First-principles data

Mg4GeSe4S (Cm, No. 8) by GGA-PBEsol => volume 20.1 Å³ per atom
CdLi2GeSe2Te2 (Fmm2, No. 42) by PBEsol+D3 => volume 26.3 Å³ per atom
infinite-layer CuSrO2 by SevenNet-l3i5 (machine-learned potential) => volume 13.6 Å³ per atom
scandium(III) selenide (Sc2Se3) (R-3c, No. 167) by r2SCAN meta-GGA => volume 24.3 Å³ per atom
MoHfCN (Pmn2_1, No. 31) by r2SCAN meta-GGA => volume 11.5 Å³ per atom
AgC2N3 (Pnma), -1% uniaxial strain along [001] by PET-MAD-S 1.6 (machine-learned potential) => volume 14.6 Å³ per atom [experimental value: unstrained AgC2N3 (Pnma): volume = 14.53 Å³/atom (diffraction)]
sodium iridium fluoride (NaIrF6) (R-3, No. 148) by r2SCAN meta-GGA (remark: doubtful: two programs disagree under PBEsol) => volume 14.4 Å³ per atom
indium aluminum sulfide (InAlS3) (C2/m, No. 12) by BEEF-vdW => volume 25.3 Å³ per atom
barium rhodium iridium silicide (BaRhIrSi2) (I-4m2, No. 119) by r2SCAN+rVV10+SOC => volume 20.2 Å³ per atom
vanadium rhodium antimonide (VRhSb) (F-43m, No. 216), under an applied pressure of 2.5 GPa by DFT-LDA => volume 17.3 Å³ per atom
V-Pd compound VPd3 (P4/mmm, No. 123) by HSE06 hybrid DFT => volume 14.3 Å³ per atom [experimental value: VPd3 (I4/mmm): volume = 14.34 Å³/atom (diffraction)]
strontium palladium oxide (SrPdO3) (P6_322, No. 182) by r2SCAN meta-GGA => volume 15.3 Å³ per atom
AlGa3N2As2 (Fmm2, No. 42) by r2SCAN+D3(BJ) => volume 16.0 Å³ per atom
Ga2S2Te (I4_1md, No. 109), uniaxially strained by +3% along [100] by WC => volume 25.9 Å³ per atom
GaBP2 (R3m, No. 160), (10-10) in-plane biaxial strain of +1.5% by DFT-LDA => volume 15.7 Å³ per atom
MgSnSe2 (P-3m1) by HSE06 hybrid DFT => volume 24.3 Å³ per atom